formula & symmetry & case & theory & remark & result & experimental value \\
\hline
SiGe$_{3}$ & P3m1 & - & PET-OMAD-S (machine-learned potential) & - & formation enthalpy 0.01 eV per atom & - \\
rocksalt zirconium nitride & Fm-3m & - & vdW-DF & - & atomic volume 12.5 Å3/atom & volume = 11.99 Å³/atom (diffraction) \\
Sb$_{4}$Se$_{3}$Te$_{3}$ & Pmn2$_{1}$ & (010) plane strained biaxially by +1% & PET-MAD-S 1.6+D3(BJ) (machine-learned potential) & - & atomic volume 30.8 Å3/atom & - \\
AlB$_{2}$N$_{3}$ & Cmc2$_{1}$ & - & GW (G₀W₀@PBEsol) & - & calculated E$_{g}$^dir 6.308 eV & - \\
In$_{4}$AlN$_{5}$ & I4/mmm & - & r2SCAN meta-GGA & - & lowest optical phonon frequency at Γ (imaginary shown as negative) -263.0 1/cm & - \\
HgSO$_{4}$ (mercuric sulfate) & Pmn2$_{1}$ & - & SevenNet-l3i5 (machine-learned potential) & - & bulk modulus 51 GPa & - \\
SnRuBa$_2$O$_6$ & #123 & - & DFT (PBE) & - & theoretical density 7.052 g/cm^3; ⟨d$_{NN}$⟩ 2.208 Å; cell length a 4.086 Å; length of lattice vector c 8.328 Å; average distance from the Ru site to its 6 nearest neighbors 2.043 Å & - \\
CoNiSi$_{4}$ & P4/mmm & (001) plane strained biaxially by -4.5% & r2SCAN meta-GGA & without LO-TO splitting & maximum zone-center phonon frequency (no LO-TO splitting) 454 1/cm & - \\
wurtzite cadmium sulphide & - & (11-20) plane strained biaxially by -1.2% & DFT (PBEsol) & without LO-TO splitting & maximum zone-center phonon frequency (no LO-TO splitting) 300 1/cm & CdS (F-43m): highest zone-centre phonon = 246 cm⁻¹ (film, 4.1 nm, 100 K, in situ resonant Raman) \\
Mg3ZnO4 & R-3m & - & SevenNet-0+D3(BJ) (machine-learned potential) & - & atomic volume 9.5 Å3/atom & - \\
V$_{2}$TaTiC$_{4}$ & P2/c & (100) plane strained biaxially by +0.75% & PET-OMAD-S (machine-learned potential) & - & strain energy E$_{s}$ 1.534 meV atom⁻¹; mean in-plane stress (negative in compression) 3.524 GPa & - \\
TaCrAl10 & P312 & - & PET-OMat-S (machine-learned potential) & - & G$_{Hill}$ 73.36 GPa; isotropic Young's modulus in the Voigt–Reuss–Hill (VRH) scheme 176.6 GPa; C$_{11}$ 180.5 GPa; C$_{12}$ 45.60 GPa; C$_{13}$ 60.58 GPa; C$_{33}$ 201.5 GPa & - \\
InAlO$_{3}$ & C2/m & - & DFT (PBEsol) & - & calculated E$_{g}$^dir 2.576 eV & - \\
GaAl$_{3}$N$_{4}$ & Cm & (001) plane strained biaxially by +0.5% & r2SCAN meta-GGA & - & m$_{e}$* 0.28 mₑ & - \\
CdZnSe$_{2}$ & P-4m2 & - & r2SCAN meta-GGA & - & atomic volume 25.7 Å3/atom & - \\
La$_{2}$CoSnO$_{6}$ & Fm-3m & - & MACE-MPA-0 (machine-learned potential) & - & atomic volume 13.0 Å3/atom & - \\
KScTi$_{2}$O$_{6}$ & P4/mmm & - & DFT (PBEsol) & - & direction-averaged hole mass m$_{h}$ (harmonic mean) 1.379 mₑ & - \\
MgGeN$_{2}$ (magnesium germanium nitride) & R-3m & under uniaxial strain of +0.8% in the [0001] direction & HSEsol & - & calculated E$_{g}$^dir 3.823 eV & MgGeN2 (Pna21): band gap = 4.28 eV (film, optical transmittance) \\
Co$_{2}$Pd$_{2}$SiGe & P3m1 & under uniaxial strain of -1.5% in the [0001] direction & DFT (PBEsol) & - & average transverse strain 0.447 % & - \\
tetragonal lanthanum vanadate & - & - & DFT-LDA & - & atomic volume 14.6 Å3/atom & LaVO4 (P21/c): volume = 13.90 Å³/atom (293 K, diffraction) \\
CoFe & Cmmm & - & DFT (PBE) & - & total magnetic moment per atom 2.17 μ_B/atom & CoFe (phase not stated): saturation moment per atom = 2.4 μB (293 K) \\
Pb$_{5}$STe$_{4}$ & I4/mmm & - & DFT (PBE) & - & atomic volume 33.9 Å3/atom & - \\
4H-Ge & P63/mmc & - & DFT-LDA & - & atomic volume 22.3 Å3/atom & Ge (Fd-3m): volume = 22.63 Å³/atom (diffraction) \\
In$_{6}$GaAs$_{7}$ & R3m & - & DFT (PBE) & - & calculated E$_{g}$ 0.00 eV & - \\